Calculated properties

## hexagonal Be (beryllium) (#194)
BEEF-vdW results
elastic constant C33: 410 GPa
elastic constant C44: 167 GPa
elastic constant C66: 137 GPa
experiment: C33 336.4 GPa (single crystal, 298 K, adiabatic), C44 163 GPa (hcp, 298 K), C66 132.8 GPa

## rock-salt VN (Fm-3m)
vdW-DF3-opt2 results
elastic constant C33: 656 GPa
elastic constant C44: 127 GPa
elastic constant C66: 127 GPa
experiment: VN (Fm-3m): C44 133 GPa (film, line-focus acoustic microscopy)

## NaI (Fm-3m)
LAK results
elastic constant C33: 37.3 GPa
elastic constant C44: 9.7 GPa
elastic constant C66: 9.7 GPa
experiment: C44 7.42 GPa (NaCl type, single crystal, 298 K)

## antifluorite diberyllium boride
r2SCANh results
elastic constant C33: 261 GPa
elastic constant C44: 139 GPa
elastic constant C66: 139 GPa

## Al (Fm-3m)
PBE+D3 results
elastic constant C33: 132 GPa
elastic constant C44: 42.4 GPa
elastic constant C66: 42.4 GPa
experiment: C44 29 GPa (face-centred cubic, literature experiment)

## hP12-WB2 (P63/mmc)
LAK results
elastic constant C33: 685 GPa
elastic constant C44: 226 GPa
elastic constant C66: 238 GPa

## ε-iron monosilicide
LDA results
elastic constant C33: 438 GPa
elastic constant C44: 171 GPa
elastic constant C66: 171 GPa
experiment: C44 125.2 GPa (single crystal, 300 K)

## A15 trimolybdenum silicide (#223)
BEEF-vdW results
elastic constant C33: 466 GPa
elastic constant C44: 112 GPa
elastic constant C66: 112 GPa
experiment: C44 130 GPa (single crystal, nanoindentation)